crystal & symmetry & case & functional & formation energy [eV per atom] & lab value \\
\hline
Ti16AlSi31 & C2 & - & DFT (r2SCAN) & -0.52 & - \\
ordered Mg0.25Hg0.0625Cd0.5Zn0.1875Te & I-4 & - & HSEsol & -0.64 & - \\
Li4Zr3O8 & C2/m & - & r2SCAN+rVV10 & -3.01 & - \\
Ta4FeGe & P4/mcc & - & DFT (r2SCAN) & -0.20 & - \\
Cs2(SH)I & P21/m & - & r2SCAN+rVV10 & -1.29 & - \\
Ba4SbAsO & I4mm & - & r2SCAN+rVV10 & -1.81 & - \\
Sr16MnGe15O48 & Fm-3m & - & r2SCANh & -2.46 & - \\
Ca3ZnNi4(SO4)8 & C2/m & - & r2SCAN+U & -1.88 & - \\
CaPbTi2O6 & Amm2 & - & DFT (r2SCAN) & -2.98 & - \\
HfTeSe4 & P2/m & - & optB86b-vdW & -0.66 & - \\
Sr2NiMoO6 & I4/m & - & r2SCAN+U+rVV10 & -2.51 & formation enthalpy = -2418 kJ/mol (powder, 298.15 K, drop solution calorimetry) \\
clinopyroxene MgGeO3 & C2/c & - & r2SCAN+rVV10 & -2.41 & MgGeO3 (phase not stated): formation enthalpy = -1208.3 kJ/mol (298 K) \\
Ta12Al3BC8 & P-62m & NM calculation & DFT (r2SCAN) & -0.67 & - \\
Na6Ge2Se7 & C2/c & - & r2SCAN+rVV10 & -0.99 & - \\
ordered Mg0.2Hg0.8Te & I-4 & - & HSE06+D3 & -0.34 & - \\
Cs16Ag7Nd8VBr48 & I4/mmm & - & HSEsol & -1.75 & - \\
MnAlSi & I4mm & - & DFT (r2SCAN) & -0.28 & - \\
V4Al5 & Fmmm & - & DFT (r2SCAN) & -0.25 & - \\
ScTa2C3 & Immm & - & DFT (r2SCAN) & -0.83 & - \\
CrVO4-type indium phosphate & Cmcm & - & hybrid DFT (HSE06) & -2.13 & - \\
VSi17N24 & Pm & - & DFT (r2SCAN) & -1.24 & - \\
CoAlSi & F-43m & - & DFT (r2SCAN) & -0.33 & - \\
Hf3ZrO & Cm & - & r2SCAN+rVV10 & -1.17 & - \\
ordered AgIn0.5Al0.5Se2 & I-4 & - & r2SCAN+rVV10 & -0.60 & - \\
CsEuAsSe3 & P21/c & - & r2SCAN+rVV10 & -1.28 & - \\
MgCd2Se3 & Cmc21 & - & DFT (r2SCAN) & -1.00 & - \\
Hf8Zr4CN7 & R3m & NM calculation & DFT (r2SCAN) & -1.53 & - \\
Ce3GaC & Pm-3m & - & DFT (r2SCAN) & -0.41 & - \\
CaMgPt2P2 & Pmc21 & - & DFT (r2SCAN) & -1.08 & - \\
red lead & Pbam & - & hybrid DFT (HSE06) & -0.91 & Pb3O4 (tetragonal, P42/mbc): formation enthalpy = -734.7 kJ/mol (298 K) \\
Y3ScO & Pm-3m & - & r2SCAN+rVV10 & -1.22 & - \\
Y5CS4 & I4/m & - & r2SCAN+rVV10 & -2.03 & - \\